DFT results

When SmAu2Zn9 in I41/amd is calculated with r2SCAN meta-GGA, the mean atomic volume is 16.1 Å^3/atom.

We ran HSEsol on Hg3Cd8SnS12 in P1 and found that its mean atomic volume is 25.2 Å^3/atom.

We ran r2SCAN meta-GGA on rhombohedral Ti11OsB24 (titanium osmium boride) in R-3m and found that its mean atomic volume is 8.5 Å^3/atom.

We ran r2SCAN meta-GGA on LuZr5Ge4 in Amm2 and found that its mean atomic volume is 19.9 Å^3/atom.

When triclinic Au(TeO3)Cl in P-1 is calculated with r²SCAN+rVV10, the mean atomic volume is 18.1 Å^3/atom.

When cubic OsPt8Ga7Sn8 intermetallic in F-43m is calculated with r2SCAN meta-GGA, the mean atomic volume is 19.8 Å^3/atom.

We ran DFT (PBEsol) on monoclinic Ta2VC3 (tantalum vanadium carbide) in C2/m and found that its mean atomic volume is 10.3 Å^3/atom.

We ran r2SCAN meta-GGA on monoclinic Zr4C3 (zirconium carbide) in C2/m and found that its mean atomic volume is 14.9 Å^3/atom.

When ZrNbN2 in P63/mmc is calculated with r2SCAN meta-GGA, the mean atomic volume is 11.3 Å^3/atom.

We ran r²SCAN+rVV10 on K3Ca2SbO6 in C2/m and found that its mean atomic volume is 14.9 Å^3/atom.

When tetragonal Ag2CdGeTe4 in I-4 is calculated with HSE06 hybrid DFT, the mean atomic volume is 32.5 Å^3/atom.

In the lab, CaRh2O4 (Pnma) shows a volume of 10.48 Å³/atom (diffraction). When CaRh2O4 in Pnma is calculated with HSE06 hybrid DFT, the mean atomic volume is 10.7 Å^3/atom.

When monoclinic Ni2V4O9 (nickel vanadium oxide) in Cc is calculated with r²SCAN+U, the mean atomic volume is 9.9 Å^3/atom.

When orthorhombic K2SrSnTe4 (potassium strontium tin telluride) in P2_12_12 is calculated with r²SCAN+rVV10, the mean atomic volume is 36.7 Å^3/atom.

Experiment gives KNbO3 (Amm2) a volume of 12.94 Å³/atom (diffraction). We ran HSE06 hybrid DFT on KNbO3 in Amm2 and found that its mean atomic volume is 13.0 Å^3/atom.

As measured, KAg2AsO4 (I-42m) has a volume of 15.42 Å³/atom (293 K, diffraction). When tetragonal KAg2AsO4 in I-42m is calculated with r2SCAN meta-GGA, the mean atomic volume is 15.3 Å^3/atom.

When orthorhombic MoCr2C (molybdenum chromium carbide) in Cmcm is calculated with r2SCAN meta-GGA, the mean atomic volume is 10.5 Å^3/atom.

When triclinic Ag8Ga7AlO16 (silver gallium aluminum oxide) in P1 is calculated with r²SCANh, the mean atomic volume is 13.4 Å^3/atom.

We ran r²SCAN+rVV10 on hexagonal NpHBr2 in P6_3/mmc and found that its mean atomic volume is 23.7 Å^3/atom.

We ran r2SCAN meta-GGA on rhombohedral Zr35Ti36CoAl36 intermetallic in R-3m and found that its mean atomic volume is 18.4 Å^3/atom.

When orthorhombic RbYCdS3 (rubidium yttrium cadmium sulfide) in Cmcm is calculated with r²SCAN+rVV10, the mean atomic volume is 26.7 Å^3/atom.

We ran HSE06 hybrid DFT on tetragonal Ga2SiS in P-4m2 and found that its mean atomic volume is 21.8 Å^3/atom.

We ran r2SCAN meta-GGA on trigonal Ti27BC27 in P3m1 (treated as non-magnetic) and found that its mean atomic volume is 10.1 Å^3/atom.

We ran r²SCAN+rVV10 on tetragonal Ga2AlSb3 (gallium aluminum antimonide) in I-4m2 and found that its mean atomic volume is 28.7 Å^3/atom.

When Zr3Cd3O in Fd-3m is calculated with r2SCAN meta-GGA, the mean atomic volume is 18.4 Å^3/atom.

When LuAM (Lu4Al2O9) is calculated with r2SCAN meta-GGA, the mean atomic volume is 12.9 Å^3/atom.

We ran r2SCAN meta-GGA on rhombohedral InGeTe in R-3m and found that its mean atomic volume is 32.3 Å^3/atom.

When monoclinic MoAl31Bi16P16 (molybdenum aluminum bismuth phosphide) in C2 is calculated with r²SCAN+rVV10, the mean atomic volume is 25.4 Å^3/atom.

When cubic LaMgAl4 intermetallic in F-43m is calculated with r2SCAN meta-GGA, the mean atomic volume is 20.9 Å^3/atom.

When CsCl-type CaCd is calculated with r2SCAN meta-GGA, the mean atomic volume is 27.8 Å^3/atom.

When Ta5Rh in Cmmm is calculated with r2SCAN meta-GGA, the mean atomic volume is 17.5 Å^3/atom.

We ran r2SCAN meta-GGA on orthorhombic MgPdGa intermetallic in Pnma and found that its mean atomic volume is 16.4 Å^3/atom.